Calculated properties

Formula; Symmetry; Case; Functional; Remark; net magnetic moment μ [Bohr magnetons per atom]; experiment
CoPtAgAl₃; No. 139; -; r2SCAN; -; 0.21; -
V3GaO8; Cm; spins ferromagnetic; HSE06; -; 0.17; -
CoAu₃; No. 139; -; PBEsol; not the ground state; 0.45; -
CoFeBi₂O₈; No. 65; -; LAK; -; 0.44; -
nickel; -; +1.5% strain along the [111] axis, no transverse cell relaxation; OFR2; -; 0.68; unstrained Ni (Fm-3m): saturation moment per atom = 0.6 μB (bulk)
VCrFe₄; No. 216; -; r2SCAN; doubtful; 1.87; -
UNiC₂; No. 129; -; HSE06; -; 0.56; -
MnPd; No. 123; -0.75% uniaxial deformation along [001]; optB86b-vdW; -; 0.00; -
Co₂Ag₃Al₃; No. 123; -; r2SCAN+rVV10; -; 0.26; -
Fe₂AgGa₃; No. 123; -; HSE06; doubtful: it relaxed to a cell whose proportions differ from the given one's by over 8%; 0.83; -
Ba₂CoPtN; No. 123; at 4 GPa; optB88-vdW; -; 0.00; -
dimanganese nitride; No. 58; -; r2SCAN; -; 1.68; -
Lu₃Ni₂Cd₂Ga₄; No. 59; -; PBE; -; 0.00; -
Au₅CoNi₂; No. 139; -; PBEsol; doubtful; 0.32; -
TaWIr₃Co₃; No. 38; at 20 GPa; optB88-vdW; -; 0.00; -
LiMnAu₂; No. 225; FM configuration; r2SCAN; -; 1.08; -
BaYb₂NiO₅; No. 71; -; HLE17; 4f moments left out; 0.22; -
MnFeCo3Ni3; C2/m; -; PBEsol; -; 1.36; -
Zr₂Mn₆B; No. 225; up-up-down spin configuration; WC; doubtful; 0.44; -
L12 PtNi3; Pm-3m; -1% biaxial strain in the (111) plane; WC; doubtful; 0.57; "unstrained PtNi3 (Cu3Au type (L1_2), ordered, Pm-3m): saturation moment per atom = 0.38 μB (annealed, ordered; extrapolated to 0 K)"
UAsTe; P4/nmm; -; AM05; -; 0.73; UAsTe (I4/mmm): saturation moment per atom = 0.43 μB (magnetization)
oxygen; No. 136; at 6 GPa; r2SCAN+D3(BJ); -; 1.00; -
Mn₃Pt₅; No. 10; +1% (001) biaxial strain, out-of-plane dimension fixed; PBEsol; -; 0.00; -
Mn₄FeRu₃Ni₄Ga₄; No. 215; -; BEEF-vdW; -; 1.01; -
L21 TiFe₂Ga; -; -; r2SCAN-L; -; 0.22; -
BiCo₂F₉; No. 150; -; HSE06; -; 0.67; -
Fe₂CoB₂; No. 71; at 15 GPa; N12; -; 0.66; -
Ir₂CoPdSi₂; No. 156; lattice parameters set to Ir₂CoNiSi₂ values; HSE06; -; 0.21; -
Co₂GaGe; No. 225; +0.75% uniaxial deformation along [111]; SCAN+rVV10; -; 0.37; -
Fe₃In; No. 194; -; r2SCAN; -; 1.96; -
Sc₅Fe₄Pd; No. 123; -; BEEF-vdW; -; 0.55; -
LaMnSbO6; P312; at 6 GPa; HSE06; -; 0.33; -